tetragonal Si3Ge2Sn in I-4m2, uniaxially strained by -1.2% along [001] by PBEsol (remark: without LO-TO splitting) → maximum zone-center phonon frequency (no LO-TO splitting) 451 cm⁻¹
orthorhombic In2O3 in Pbcn, under biaxial strain of +1.5% in the (010) plane by LDA → calculated direct gap Eg,dir 0.912 eV [measured: unstrained In2O3 (cubic, Ia-3): band gap 2.8 eV]
rhombohedral Al7As4Sb3 in R3m by PBEsol → effective mass of electrons 0.11 mₑ
SnSi3Ge4 in P3m1, at 0.5 GPa by r2SCAN → average volume per atom 22.9 A^3/atom
monoclinic MgPSe2Br in C2/m by r2SCAN → average volume per atom 25.4 A^3/atom
α-V2O5 in Pmmn, shear strain of +1.5% between the [010] and [100] directions by HSE06 → calculated energy band gap 3.42 eV [measured: unstrained V2O5 (Pmmn): optical gap 2.31 eV (powder, diffuse reflectance)]
hexagonal Sn2PbSi in P-6m2, uniaxially strained by -2% along [0001] by r2SCAN (remark: doubtful) → density of electronic states g(E) within roughly 0.2 eV on either side of the Fermi level 0.158 states/eV per atom
tetragonal MgZr4Ag in P4/mmm by EAM (force field) → lowest optical-branch frequency at the BZ center (negative for an imaginary mode) 63.66 cm⁻¹
orthorhombic Ga3N2As in Imm2 by WC → density of electronic states g(E) within roughly 0.4 eV on either side of the Fermi level 0.046 states/eV per atom
monoclinic HfSSe in C2/m by RPA@r2SCAN → formation energy -1.65 eV atom⁻¹
orthorhombic SrLaAgSSe2 in Cmcm by PBEsol → polycrystalline shear wave velocity 2.053 km/s, elastic Debye temperature θD 232.6 K
orthorhombic InGa2P3 in Cmc2_1, under biaxial strain of +2.4% in the (100) plane by PBEsol → average volume per atom 22.5 A^3/atom
orthorhombic FrK3I4 in Cmmm by HISS+SOC → bulk elastic modulus 11 GPa
MgCd2S2Se in Imm2, at 2 GPa by HSE06 → lowest optical-branch frequency at the BZ center (negative for an imaginary mode) 50.29 cm⁻¹
tetragonal Ta2Si in I4/mcm, +2.4% [100] uniaxial strain, lateral dimensions fixed by MACE-MPA-0 (machine-learned potential) → elastic strain energy 11.20 meV/atom, σ_uniaxial (tensile > 0) 9.033 GPa
hexagonal BN, uniaxially strained by -1.5% along [1-100] by r2SCAN+rVV10 → calculated direct gap Eg,dir 5.191 eV [measured: BN (hexagonal (layered), P63/mmc): smallest direct gap 6.42 eV (film, 300 K, photocurrent excitation spectroscopy)]
tetragonal ordered Si0.25Ge0.75O2 in P-4 by r2SCAN (remark: without LO-TO splitting) → maximum zone-center phonon frequency (no LO-TO splitting) 1046 cm⁻¹
CdO in F-43m by HSE06 → calculated direct gap Eg,dir 1.001 eV [measured: CdO (Fm-3m): smallest direct gap 2.3 eV (approximate)]
trigonal SnHfGe2 in P3m1 by PBEsol → density of electronic states g(E) within roughly 0.4 eV on either side of the Fermi level 0.282 states/eV per atom
tetragonal LuOI in P4/nmm by HSE06+BSE → n(589 nm) with excitonic effects 2.436
Ga3AlSb4 in Amm2 by PBEsol → lowest optical-branch frequency at the BZ center (negative for an imaginary mode) 40.58 cm⁻¹
hexagonal Zr2CdZn6 in P6/mmm by AM05 → density of electronic states g(E) within roughly 0.2 eV on either side of the Fermi level 0.504 states/eV per atom
tetragonal K2SrTa2O7 in I4/mmm, pressure: 6 GPa by DSH → calculated direct gap Eg,dir 5.560 eV
MgC2 in P42/mnm, +0.5% biaxial strain in the (001) plane by PBEsol (remark: without LO-TO splitting) → maximum zone-center phonon frequency (no LO-TO splitting) 1924 cm⁻¹